Computed values

LiZnP in F-43m; r2SCAN meta-GGA; shear modulus (Hill average): 57.27 GPa; Young's modulus (Hill average): 135.0 GPa; elastic constant C11: 138.7 GPa; elastic constant C12: 35.57 GPa; elastic constant C44: 61.41 GPa; Poisson's ratio (Hill average): 0.178
Al2Cu in P-3m1, (0001) surface, 6.2 Å film; optB88-vdW; calculated band gap: 0.00 eV [observed: bulk Al2Cu (Al2Cu type, I4/mcm): band gap = 0 eV (a metal, no gap)]
monoclinic Na4SnO3 in Cc; PBE0@PBE; calculated band gap: 3.38 eV
trirutile magnesium antimonate; r2SCAN meta-GGA; bulk modulus: 187 GPa
In2Ga2AlAs5 in Cm, Hg substituting for In (site 1 of 2), 1 in 6; DFT (PBEsol); lattice constant a: 7.117 Å; lattice constant b: 4.114 Å; lattice constant c: 17.09 Å; mean distance from the doped site to its 4 nearest neighbours: 2.582 Å; change in volume per atom: -0.486 %
monoclinic RuPtGeSi in P2_1; PET-OMAD-S (machine-learned potential); volume: 13.8 Å³/atom
orthorhombic In2Ga2Se3Te in Fmm2; DFT (PBEsol); lattice constant a: 6.370 Å; lattice constant b: 11.41 Å; lattice constant c: 11.28 Å; density: 5.946 g/cm³; mean distance to the nearest neighbour: 2.652 Å; mean distance from Te to its 2 nearest neighbours: 2.639 Å
orthorhombic TiSnS4(110) slab in Imma, 5.1 Å thick layer; DFT (PBE); electron affinity: 5.17 eV
rhombohedral Li2ClI(11-20) slab in R-3m, 10.0 Å thick layer; PET-OMat-S (machine-learned potential); surface energy: 0.14 J/m2
monoclinic BaNi2As2(001) slab in C2/m, 3.9 Å thick layer; SevenNet-l3i5 (machine-learned potential); surface energy: 0.68 J/m2
rhombohedral Li2TaNbO6(11-20) slab in R-3, 5.2 Å thick layer; DFT (PBEsol); surface energy: 0.96 J/m2
tetragonal PdS (palladium sulfide) in P4_2/mmc; revTPSS; volume: 18.7 Å³/atom [observed: PdS (P42/m): volume = 17.08 Å³/atom (diffraction)]